r2SCAN meta-GGA gives Cu4RuHf (F-43m, cubic) a crystal density of 11.29 g/cm^3, a mean nearest-neighbor separation of 2.535 Å, a lattice parameter along the a axis of 6.797 Å and a ⟨d⟩ from the Ru site to its 16 NNs of 2.849 Å.

GGA-PBEsol gives SnGe3 (P-4m2, tetragonal) ((001) biaxial strain, ε = +1%) a D(E) averaged from about 0.2 eV below to about 0.2 eV above EF of 0.067 states/eV per atom, a total energy per atom referenced to zero strain of 1.465 meV atom⁻¹ and a ⟨σ∥⟩ (tension positive) of 0.946 GPa.

GGA-PBEsol predicts that delta-Ni2Al3 (uniaxially strained by -3% along [11-20]) (remark: without LO-TO splitting) has a top zone-centre optical mode of 397 1/cm.

r2SCAN meta-GGA gives Al4AsSb3 (Pmm2, orthorhombic) an enthalpy of formation of -0.34 eV atom⁻¹.

HSE12 predicts that Bi2Ba4O (I4mm, tetragonal) (lattice parameters set to Sr4Bi2O values) has a theoretical energy band gap of 0.94 eV.

PBE0 gives ZnMgSe2 (P3m1, trigonal) a theoretical minimum direct band gap of 3.349 eV.

r2SCAN meta-GGA gives BaAgSiGe2 (I4mm) (remark: doubtful) a ħω_p,c of 2.179 eV and a (ρλ)_c of 67.60 10⁻¹⁶ Ω m².

HSE06 hybrid DFT predicts that Zn2CaBaGe2 (P-3m1, trigonal) (remark: without LO-TO splitting) has a top zone-centre optical mode of 213 1/cm.

r2SCAN meta-GGA predicts that Hg2Mg2Se3Te (R3m, rhombohedral) (ε_biax = +2% in the (11-20) plane, all other strains zero) (remark: without LO-TO splitting) has a top zone-centre optical mode of 297 1/cm.

r2SCAN+SOC gives Zn3Ir2 (R-3m, rhombohedral) an atomic volume of 13.7 Å³/atom.

HSE06 hybrid DFT predicts that Al4ScN5 (I-4m2, tetragonal) (-2.25% strain along [100], no Poisson relaxation) has a theoretical energy band gap of 3.73 eV. Experimentally, Al0.8Sc0.2N (alloy, P63mc) has a band gap of 5.0 eV (film, absorption edge from spectroscopic ellipsometry).

GGA-PBEsol predicts that ZnCd4S5 (I-4m2, tetragonal) (remark: doubtful) has a static dielectric constant of 9.8.

r2SCAN meta-GGA predicts that Cu2LuLaO2Te2 (P4mm, tetragonal) has an electron effective mass m* of 1.30 m_0.

TM gives Ir6CoFe2 (P-31m, trigonal) a D(E) averaged from about 0.2 eV below to about 0.2 eV above EF of 0.919 states/eV per atom, an electron spin polarization in an energy window around EF of -8.35 % and a max. atomic spin moment ms of 2.676 μ_B.

mTASK predicts that RbIn4I5 (I4/m) (+2.25% biaxial strain in the (001) plane, other dimensions held) has a theoretical minimum direct band gap of 3.745 eV.

HSE06+D3(BJ) predicts that Te4Sb3AsI4 (Cm) has an electron effective mass m* of 0.25 m_0.

PBEsol+SOC predicts that B2 PdMn ((110) biaxial strain, ε = -2%) (remark: not the ground state) has a theoretical energy band gap of 0.00 eV. In experiments on unstrained PdMn (P4/mmm), the band gap is 0 eV (metallic, no gap).

GGA-PBEsol predicts that NbYO4 (Cmmm, orthorhombic) has a frequency of the lowest Γ-point optical mode (negative values denote imaginary frequencies) of -179.7 1/cm, an average high-frequency dielectric constant of 5.330 and a static refractive index n(0) averaged over directions of 2.309.

GW (G₀W₀@PBEsol) predicts that orthorhombic LaYO3 (Pnma) has a theoretical energy band gap of 7.46 eV.

rVV10 gives CO2 (P42/mnm, tetragonal) (external pressure of 2 GPa) a frequency of the lowest Γ-point optical mode (negative values denote imaginary frequencies) of 127.6 1/cm.

LDA (VWN) predicts that hexagonal close-packed Al (uniaxially strained by +0.8% along [0001]) has a D(E) averaged from about 0.2 eV below to about 0.2 eV above EF of 0.408 states/eV per atom and a mean carrier speed at the Fermi energy of 15.21 10⁵ m/s.

GGA-PBEsol predicts that SnRh2Ba (R-3m, rhombohedral) (uniaxially strained by -0.75% along [0001]) has a frequency of the lowest Γ-point optical mode (negative values denote imaginary frequencies) of 57.21 1/cm.

r2SCAN meta-GGA gives PdRb2SSe (Imm2, orthorhombic) an enthalpy of formation of -1.06 eV atom⁻¹.

optB88-vdW predicts that Sn2SSeTe2 (P3m1, trigonal) has a D(E) averaged from about 0.2 eV below to about 0.2 eV above EF of 0.330 states/eV per atom, a Hill-averaged shear modulus GH of 10.67 GPa, a Hill Young's modulus EH of 28.55 GPa, a C11 of 67.70 GPa, a C12 of 23.04 GPa and a C13 of 24.37 GPa.

vdW-DF3-opt2 gives layered perovskite MgRb2F4 (uniaxially strained by +3% along [100]) a theoretical minimum direct band gap of 6.391 eV.

LDA (VWN) predicts that Ga5HfSc2 (I4mm, tetragonal) has a D(E) averaged from about 0.2 eV below to about 0.2 eV above EF of 0.494 states/eV per atom.

GLLB-SC gives 4H-SiC (+2.4% strain along [11-20], no Poisson relaxation) a theoretical energy band gap of 3.43 eV. Experiment gives unstrained SiC (4H, P63mc) a band gap of 3.3 eV.

r2SCAN meta-GGA predicts that La2Ge2Se (R-3m, rhombohedral) (external pressure of 8 GPa) (remark: without LO-TO splitting) has a top zone-centre optical mode of 217 1/cm.

r2SCAN0 gives MgP2O6 (P-31m, trigonal) a theoretical minimum direct band gap of 10.00 eV.

optB88-vdW predicts that AgNi5 (P4/mmm, tetragonal) has a D(E) averaged from about 0.2 eV below to about 0.2 eV above EF of 1.504 states/eV per atom, an electron spin polarization in an energy window around EF of -76.20 % and a max. atomic spin moment ms of 0.639 μ_B.

GGA-PBEsol predicts that NaAsSe2 (R-3m, rhombohedral) has an enthalpy of formation of -0.52 eV atom⁻¹.

r2SCAN meta-GGA gives Pb2GeSi7 (R3m, rhombohedral) (lattice parameters set to Sn2GeSi7 values) a D(E) averaged from about 0.2 eV below to about 0.2 eV above EF of 0.092 states/eV per atom.